Simulation summary

Compound; Symmetry; System; observed; Functional; Remark; Result
AgGe2MnO6; #3; -; -; r2SCAN; -; net spin moment 0.00 μB/atom
CuAu-ordered AlGaN2; -; under biaxial strain of +1% in the (001) plane; -; PET-MAD-S 1.6+D3(BJ) (machine-learned potential); without LO-TO splitting; top zone-centre optical mode 691 cm^-1
Na2OsSe4; #189; -; -; PBE; -; average volume per atom 22.3 Å³ per atom
NbFeSb; F-43m; -; -; GW (G0W0@LDA); -; calculated direct band gap 0.824 eV
Ag2CuSn; Pm; +2.4% uniaxial strain along [010]; -; PBE; -; "unit cell dimension a 5.119 Å; b-axis lattice constant 4.782 Å; cell parameter along the c axis 5.884 Å; theoretical density 9.177 g/cm^3; average nearest-neighbor distance 2.844 Å; minimum first-shell distance around Ag 2.812 Å"
CrO6W; #123; -; -; PBE; -; "theoretical density 5.278 g/cm^3; average nearest-neighbor distance 1.848 Å; unit cell dimension a 3.750 Å; cell parameter along the c axis 7.423 Å; ⟨d⟩ from the Cr site to its 6 NNs 1.851 Å"
NbP; P63/mmc; -; -; r2SCAN; -; average volume per atom 16.2 Å³ per atom
AlAs2Ga2P; #44; -; -; GW (G0W0@PBE); -; calculated VBM–CBM gap 1.94 eV
Mo2TaTi; #123; at the lattice parameters of TiTaRu2; -; PBEsol; -; "electronic density of states near the Fermi level (within about 0.2 eV) 1.111 states/eV per atom; Fermi velocity averaged over the Fermi surface 4.820 10⁵ m/s"
hexagonal close-packed aluminum; -; +4.5% shear, axes [1-100] and [11-20]; -; LDA; without LO-TO splitting; top zone-centre optical mode 312 cm^-1
body-centered cubic niobium; -; -; plasma energy 7.21 eV (from infrared Drude fit, optical), product of resistivity and mean free path 3.7 10⁻¹⁶ Ω m² (the empirical constant of Goodman and Kuhn); PBEsol; -; "electronic density of states near the Fermi level (within about 0.2 eV) 1.478 states/eV per atom; Fermi velocity averaged over the Fermi surface 5.738 10⁵ m/s; direction-averaged Drude plasma frequency 9.425 eV; product of resistivity and electron mean free path, averaged over directions 3.835 10⁻¹⁶ Ω m²"
AsNb4P3; #5; under biaxial strain of +1.6% in the (001) plane; -; PBEsol; -; "electronic density of states near the Fermi level (within about 0.2 eV) 0.133 states/eV per atom; strain energy per atom 10.51 meV/atom; half-trace of the in-plane stress tensor (compression negative) 6.630 GPa"
CoNiSi2; #25; -1.5% uniaxial deformation along [001]; -; TPSS; -; average volume per atom 11.0 Å³ per atom
Zr2Si2SO7; Cm; -; -; PBE; -; average volume per atom 12.7 Å³ per atom
Ag3I2Na3O2; #115; +2% (001) biaxial strain, out-of-plane dimension fixed; -; PBEsol; -; electron effective mass 0.23 m₀
AlAs4In3; #38; -; -; PET-OMAD-S (machine-learned potential); -; average volume per atom 26.8 Å³ per atom
PdCuSn8; C222; -; -; TPSS; doubtful: it includes the strain energy of another functional's geometry; formation enthalpy -0.17 eV/atom
GeSb8Si5; #6; -; -; PBEsol; -; "unit cell dimension a 10.78 Å; b-axis lattice constant 4.341 Å; cell parameter along the c axis 10.81 Å; theoretical density 4.467 g/cm^3; average nearest-neighbor distance 2.624 Å; lattice angle β of the conventional cell 119.2 deg"
MoN4Nb2Ti; #156; under biaxial strain of -0.5% in the (11-20) plane; -; optB88-vdW; -; electronic density of states near the Fermi level (within about 0.2 eV) 0.411 states/eV per atom
Cd5HgSe6; #8; -1.2% uniaxial deformation along [100]; -; PBE; -; calculated VBM–CBM gap 0.36 eV
SSe3W2; #156; -; -; LDA (VWN); -; directionally averaged hole effective mass (harmonic mean) 0.799 m₀
Zr2CS MAX phase; P63/mmc; -1.2% biaxial strain in the (11-20) plane; -; r2SCAN; -; "electronic density of states near the Fermi level (within about 0.2 eV) 0.196 states/eV per atom; strain energy per atom 5.136 meV/atom; half-trace of the in-plane stress tensor (compression negative) -4.429 GPa"
In4Al2As3Sb3; C2; on the lattice of In4Ga2As3Sb3; -; PBEsol; -; calculated VBM–CBM gap 0.17 eV
RuCo2NiSi8; C2/m; at 9 GPa; -; PBE; -; "largest Ni–ligand distance in the first coordination shell 2.345 Å; dilatation ΔV/V -4.613 %"
LuBa2Cu3O6; P4/mmm; +0.8% uniaxial strain along [001]; -; PW91; -; "strain energy per atom 0.299 meV/atom; σ_uniaxial (tensile > 0) 0.786 GPa"
carbon dioxide (CO2); #46; under biaxial strain of +1% in the (010) plane; -; MACE-MPA-0 (machine-learned potential); -; "strain energy per atom 1.705 meV/atom; half-trace of the in-plane stress tensor (compression negative) 2.798 GPa"
AgBiEu; #194; under biaxial strain of +2% in the (0001) plane; unstrained AgBiEu (P63/mmc): volume 27.94 Å³/atom (diffraction); PBEsol; -; average volume per atom 26.8 Å³ per atom
rhombohedral LaAlO3; R-3c; -; formation enthalpy -1801.6 kJ/mol (perovskite, 298 K); PBE+D3; doubtful: it includes the strain energy of another functional's geometry; formation enthalpy -3.43 eV/atom
gamma-copper(I) iodide; -; -2.25% (111) biaxial strain, out-of-plane dimension fixed; unstrained CuI (F-43m): band gap 3.0 eV (approximate); GW (G0W0@PBEsol); -; calculated VBM–CBM gap 2.26 eV
InN3Sc2; #139; +1.5% uniaxial deformation along [110]; -; MACE-MPA-0+D3(BJ) (machine-learned potential); -; average volume per atom 11.8 Å³ per atom
W2Te3S; -; sheet; -; PBEsol; doubtful; valence band maximum below the vacuum level 5.12 eV
HgSe2Sn; #8; -; -; PET-OMat-S+D3(BJ) (machine-learned potential); -; formation enthalpy -0.25 eV/atom